{"formula": "Mo2BGa", "sg": "P6_3/mmc, No. 194", "xc": "PET-OMat-S (machine-learned potential)", "compression modulus [GPa]": 176}
{"formula": "NiCo3", "sg": "Pmmm, No. 47", "xc": "EAM (force field)", "compression modulus [GPa]": 178}
{"formula": "CsKMgSe2", "sg": "I-4m2, No. 119", "xc": "GGA-PBEsol", "compression modulus [GPa]": 16}
{"formula": "chalcopyrite silver aluminum diselenide", "sg": "I-42d, No. 122", "xc": "r²SCAN", "compression modulus [GPa]": 60}
{"formula": "PtAgCu2", "sg": "P4mm", "xc": "GGA-PBEsol", "compression modulus [GPa]": 176}
{"formula": "ScAlTa2O8", "sg": "Imm2", "xc": "GGA-PBEsol", "compression modulus [GPa]": 218}
{"formula": "CdAsSe3", "sg": "R-3, No. 148", "xc": "rVV10", "compression modulus [GPa]": 31}
{"formula": "TiV2Ru", "sg": "Immm", "xc": "GGA-PBEsol", "compression modulus [GPa]": 214}
{"formula": "wolframite-type magnesium tungsten oxide", "sg": "P2/c, No. 13", "xc": "GGA-PBEsol", "compression modulus [GPa]": 145, "expt.": "bulk modulus = 144 GPa (single crystal, high-pressure single-crystal diffraction of Macavei and Schulz)"}
{"formula": "TiRh4", "sg": "I4/mmm, No. 139", "xc": "MACE-MPA-0 (machine-learned potential)", "compression modulus [GPa]": 215}
{"formula": "RbGeSbBr6", "sg": "P312, No. 149", "xc": "optB88-vdW", "remark": "doubtful: it relaxed to a cell whose proportions differ from the given one's by over 8%", "compression modulus [GPa]": 15}
{"formula": "ordered Ba0.5Sr0.5Cu2O2", "sg": "I-4m2, No. 119", "xc": "GGA-PBEsol", "compression modulus [GPa]": 80}
{"formula": "TiTa2Ir", "sg": "P42/mmc", "xc": "GGA-PBEsol", "compression modulus [GPa]": 237}
{"formula": "MgTa2O6", "sg": "C2/m", "xc": "SevenNet-l3i5 (machine-learned potential)", "compression modulus [GPa]": 110, "expt.": "MgTa2O6 (P42/mnm): bulk modulus = 205.8 GPa (powder, high-pressure synchrotron X-ray diffraction)"}
{"formula": "BaMgAg2", "sg": "R-3m, No. 166", "xc": "PET-OMat-S (machine-learned potential)", "compression modulus [GPa]": 33}
{"formula": "InAl5", "sg": "Pmmm, No. 47", "xc": "GGA-PBEsol", "compression modulus [GPa]": 65}